Simulation summary

Calculations on monoclinic Nb₆CP₂ [C2/m] with r2SCAN yield a volume of 15.2 A^3/atom.

With PBEsol, we obtain for tetragonal KTlSe₂ [I4/mcm] a volume of 28.4 A^3/atom.

Calculations on trigonal Mn₂ZnO₆ [P3̄1m] with PBEsol yield a volume of 9.5 A^3/atom.

With rev-vdW-DF2, we obtain for monoclinic HfTi₂Te₄Se₂ [C2/c] a volume of 26.1 A^3/atom.

Calculations on monoclinic Ba₄SrCaO₆ [C2/m] with r2SCAN yield a volume of 19.3 A^3/atom.

Calculations on Y2NiF8 [C2/m] with r2SCAN yield a volume of 13.0 A^3/atom.

Calculations on orthorhombic RhAlIn₂ [Pnma] with PET-OMat-S (machine-learned potential) yield a volume of 19.8 A^3/atom.

Calculations on orthorhombic CsAu₂P [Cmcm] with HSE06 yield a volume of 32.4 A^3/atom.

Calculations on tetragonal EuFCl [P4/nmm] with PET-OMat-S (machine-learned potential) yield a volume of 19.9 A^3/atom.

Calculations on trigonal Ba₃Al₂SnO₉ [P3̄m1] with MACE-MPA-0 (machine-learned potential) yield a volume of 13.1 A^3/atom.

Calculations on tetragonal FePt₄Pd₄ [I4/mmm] with EAM (force field) yield a volume of 14.3 A^3/atom.

With PBEsol, we obtain for monoclinic AcHO₂ [P2₁] a volume of 14.1 A^3/atom.

With PET-OMAD-S+D3(BJ) (machine-learned potential), we obtain for cubic IrBiSe [P2₁3] a volume of 20.1 A^3/atom.

Calculations on monoclinic Tl₂ReBr₆ [C2/m] with rVV10 (remark: not the ground state) yield a volume of 30.8 A^3/atom.

Calculations on monoclinic VMo₂ [C2/m] with r2SCAN+rVV10 yield a volume of 14.7 A^3/atom.

Calculations on orthorhombic BaMgS₂ [Pnma] with PBEsol yield a volume of 25.3 A^3/atom.

With PBEsol, we obtain for rhombohedral Zr₄CuC₂N [R3̄m] a volume of 13.9 A^3/atom.

Calculations on tetragonal ZrPd₃ [I4/mmm] with r2SCAN yield a volume of 16.2 A^3/atom. Measurements on ZrPd3 (P63/mmc) find a volume of 15.74 Å³/atom (diffraction).

Calculations on tetragonal ScZr₄Co₅ [P4/mmm] with PBEsol yield a volume of 15.4 A^3/atom.

Calculations on hexagonal SrPtZn [P6̄m2] with r2SCAN+rVV10 yield a volume of 23.2 A^3/atom.

With EAM (force field), we obtain for orthorhombic Au₂Cu [Pnma] a volume of 14.9 A^3/atom.

Calculations on rhombohedral ordered Sn₀.₈Ge₀.₂Te [R3̄m] with PBEsol yield a volume of 30.0 A^3/atom.

With r2SCAN, we obtain for tetragonal Y₂CoAl [P4/mmm] a volume of 21.8 A^3/atom.

Calculations on hexagonal Zr₄C₂PSe [P6̄m2] with SevenNet-0 (machine-learned potential) yield a volume of 16.3 A^3/atom.

Calculations on trigonal AlPSiS [P3m1] with r2SCAN+D3(BJ) yield a volume of 21.2 A^3/atom.

Calculations on monoclinic Zn₂Ge₂SbP₃ [C2] with PET-OMat-S (machine-learned potential) yield a volume of 22.5 A^3/atom.

Calculations on monoclinic Sr₂UCu₂S₅ [C2/m] with PET-OMat-S+D3(BJ) (machine-learned potential) yield a volume of 20.7 A^3/atom.

With r2SCAN, we obtain for tetragonal VW₂Pd₁₂ [I4/m] a volume of 14.7 A^3/atom.

Calculations on monoclinic HfZrTiNi₄As₂P₂ [Pm] with SevenNet-0 (machine-learned potential) yield a volume of 15.0 A^3/atom.

With PBEsol, we obtain for cubic Rb₂ReBr₆ [Fm3̄m] (remark: not the ground state) a volume of 31.6 A^3/atom.

Calculations on ZrTiSi2 [Pmn21] with PBEsol yield a volume of 15.9 A^3/atom.

With PBEsol, we obtain for Ti6V6MnCu2 [Fmmm] a volume of 13.8 A^3/atom.